Formula  Symmetry  System  experimental value  Theory  Remark  Result
Sr2N2Cl  C2/c  -  -  DFT (PBEsol)  without LO-TO splitting  highest optical phonon frequency at Γ 1290 cm^-1
Pt2RuV  P4/mmm  -  -  r2SCAN+rVV10  doubtful  net magnetic moment μ 0.12 μB per atom
ZnPbP2  I-42d  -  -  LAK  -  calculated smallest valence-to-conduction band gap at the same k-point 0.381 eV
GeSi8C  R3m  +0.5% biaxial strain in the (10-10) plane  -  DFT (PBEsol)  without LO-TO splitting  highest optical phonon frequency at Γ 718 cm^-1
RhSrBaGe  R3m  -  -  HISS  -  calculated electronic band gap 0.00 eV
AlMg2LiO4  I-42m  -  -  DFT (PBEsol)  -  static εr 6.3
GaCuTiSc  P4mm  -  -  DFT (r2SCAN)  -  resistivity–mean free path product in the basal plane 13.05 10⁻¹⁶ Ω m²; ρ0λ along c 26.70 10⁻¹⁶ Ω m²
Hf3ZrO8  I-42m  -  -  PET-MAD-S 1.6 (machine-learned potential)  -  excess enthalpy over a mechanical mixture of P42/nmc HfO2 and P42/nmc ZrO2 -0.416 meV per atom
AgMgSr4  P4/mmm  -  -  MACE-MPA-0 (machine-learned potential)  -  volume 40.8 Å³/atom
Au2MgSiSe4  I-42m  -  -  DFT (r2SCAN)  -  volume 24.8 Å³/atom
BaHBrCl  Pm  at 1 GPa  -  DFT (r2SCAN)  -  volume 26.3 Å³/atom
Sc2CH2  P-3m1  +1% biaxial strain in the (0001) plane  -  DFT (r2SCAN)  -  out-of-plane strain ε⊥ for the (0001) orientation -0.557 %
Al2GaHf  I4/mmm  -  -  DFT (PBEsol)  -  bulk elastic modulus 114 GPa
FeSi-type CoSi  -  +2.4% uniaxial strain along [110], other dimensions held  -  hybrid DFT (HSE06)  -  calculated electronic band gap 0.00 eV
CdIrSr2  Cm  +2.25% biaxial strain in the (001) plane, other dimensions held  -  hybrid DFT (HSE06)  -  density of states within about 0.2 eV of the Fermi energy 0.629 states/eV per atom; mean carrier speed at the Fermi energy 4.498 10⁵ m/s; strain energy per atom 12.13 meV per atom; average in-plane stress (σxx + σyy)/2 (tensile > 0) 2.328 GPa
TaKO3  Pm-3m  +2.4% shear strain between [110] and [001]  unstrained TaKO3 (Pm-3m): highest zone-centre phonon = 546 cm⁻¹ (single crystal, 300 K, hyper-Raman scattering)  DFT (r2SCAN)  without LO-TO splitting  highest optical phonon frequency at Γ 542 cm^-1
Al3P2As  P-4m2  at 4 GPa  -  DFT (r2SCAN)  -  volume 20.4 Å³/atom
Pb4MgS5  R-3m  -  -  PET-MAD-S 1.6 (machine-learned potential)  -  Voigt–Reuss–Hill shear modulus 27.34 GPa; E_VRH 71.09 GPa; C11 86.38 GPa; C12 40.08 GPa; C13 47.16 GPa; C33 94.33 GPa
GaKMg2S4  I-42m  -  -  DFT (PBEsol)  -  static εr 8.4
Pd4AuIn  C2/m  at 9 GPa  -  DFT (r2SCAN)  without LO-TO splitting  highest optical phonon frequency at Γ 218 cm^-1
CaCuN  P42/mmc  -  -  DFT (r2SCAN)  doubtful  orientationally averaged effective hole mass (harmonic average) 1.404 m0
Ta2Nb  I4/mmm  -  -  vdW-DF-cx  -  density of states within about 0.2 eV of the Fermi energy 1.353 states/eV per atom; mean carrier speed at the Fermi energy 5.022 10⁵ m/s
Co3Fe2Mn  P4/mmm  +2.4% biaxial strain in the (110) plane  -  hybrid DFT (HSE06)  -  density of states within about 0.2 eV of the Fermi energy 0.271 states/eV per atom; spin polarization near the Fermi level -24.03 %; maximum local spin moment 3.769 μ_B; strain energy per atom 13.58 meV per atom; average in-plane stress (σxx + σyy)/2 (tensile > 0) 6.722 GPa
WCd2MgN4  I-42m  -  -  PET-MAD-S 1.6 (machine-learned potential)  without LO-TO splitting  highest optical phonon frequency at Γ 846 cm^-1
GaAl3SiO8  Cm  -  -  DFT (PBEsol)  -  Voigt–Reuss–Hill shear modulus 99.26 GPa; E_VRH 253.0 GPa; maximum phonon frequency at Γ (simulation cell) 909.1 cm^-1; excess enthalpy over a mechanical mixture of C2/m Al4SiO8 and C2/m Ga4SiO8 11.90 meV per atom; Voigt-Reuss-Hill Poisson ratio ν_VRH 0.275; polycrystalline longitudinal elastic wave velocity vl 8.968 km/s
SnCaSr2Te4  P2/m  -  -  DFT (r2SCAN)  -  static εr 22.7
Ta2Ge  I4/mmm  -  Ta2Ge (phase not stated): band gap = 0 eV (a metal, no gap)  HSEsol  -  calculated electronic band gap 0.00 eV
CdCaTe2  P4/mmm  -  -  DFT-LDA  -  bulk elastic modulus 51 GPa
Mg2La2Sb2N  I4/mmm  -  -  DFT-LDA  -  volume 22.9 Å³/atom
gamma-Mg2GeO4  -  -  Mg2GeO4 (spinel, Fd-3m): optical gap = 5.1 eV (film, spectroscopic ellipsometry)  DD-r2SCANH  -  calculated electronic band gap 7.07 eV
AgRh2La2  P2/m  +2.4% biaxial strain in the (001) plane  -  HSE12s  -  volume 24.5 Å³/atom
Sc3Sb2S  P-3m1  -  -  DFT (r2SCAN)  -  ρ0λ along c 53.92 10⁻¹⁶ Ω m²